Calculated properties

A sheet of In2SeS was studied in LDA (remark: without LO-TO splitting), where its maximum zone-center phonon frequency (no LO-TO splitting) equals 283 cm⁻¹. ZnAl2O4 in Pnma was studied in PBE, where its directional harmonic mean hole mass ⟨1/mh*⟩⁻¹ equals 1.644 mₑ. Measurements on unstrained AuCu (P4/mmm) find a volume of 14.39 Å³/atom (diffraction). Within PET-OMat-S (machine-learned potential), AuCu I (biaxially strained by +2% in the (001) plane) is found to have a V/N of 14.9 Å³ per atom. Within PBE+D3(BJ), AlB7N8 in Pmm2 (at 1 GPa) is found to have a theoretical VBM–CBM gap of 1.87 eV.